{"formula": "rhombohedral Al4C3", "xc": "PET-OMAD-S (machine-learned potential)", "average κ_L at 300 K [W/(m K)]": 22.17, "basal-plane (⊥ c) lattice thermal conductivity at T = 300 K [W/(m K)]": 23.77, "lattice thermal conductivity parallel to c (300 K) [W/(m K)]": 18.97, "isotopically pure lattice thermal conductivity κ_pure at 300 K, averaged over x, y and z [W/(m K)]": 22.21}
{"formula": "NaGaO2", "sg": "I-42d, no. 122", "experiment": "NaGaO2 (β-NaFeO2 type, Pna21): density 3.91 g/cm³", "xc": "r²SCAN", "unit-cell edge length a [Å]": 5.174, "lattice constant c [Å]": 7.668, "crystal density [g cm⁻³]": 4.036, "average nearest-neighbor distance ⟨d_NN⟩ [Å]": 1.968, "distance from gallium to the closest atom in its first coordination shell [Å]": 1.849, "longest Ga bond length in the first coordination shell [Å]": 1.849}
{"formula": "LaIr2Ga2", "sg": "I4/mmm, no. 139", "xc": "MACE-MPA-0 (machine-learned potential)", "lowest zone-centre optic mode frequency (negative when imaginary) [cm-1]": 67.91}
{"formula": "SrHOI", "sg": "P63mc, no. 186", "case": "-3% biaxial strain in the (0001) plane, other dimensions held", "xc": "r²SCAN", "average nearest-neighbor distance ⟨d_NN⟩ [Å]": 1.857, "distance from iodine to the closest atom in its first coordination shell [Å]": 3.012, "longest I bond length in the first coordination shell [Å]": 3.809}
{"formula": "MgO2", "sg": "Pa-3", "case": "-1% biaxial strain in the (001) plane", "experiment": "MgO2 (Pa-3): optical gap 4.41 eV (nanostructure, UV-Vis absorption)", "xc": "evGW0@PBEsol", "theoretical bandgap [eV]": 8.03}
{"formula": "Ga4PAsSb2", "sg": "Pmm2", "case": "+0.75% uniaxial strain along [010]", "xc": "PBEsol", "lowest zone-centre optic mode frequency (negative when imaginary) [cm-1]": 54.08}
{"formula": "YScAuAg", "sg": "P4mm, no. 99", "xc": "HSE06", "theoretical bandgap [eV]": 0.00}
{"formula": "SrCdSbH", "sg": "P3m1", "case": "on the lattice of SrZnSbH", "xc": "HSE06", "theoretical E_g^dir [eV]": 2.547}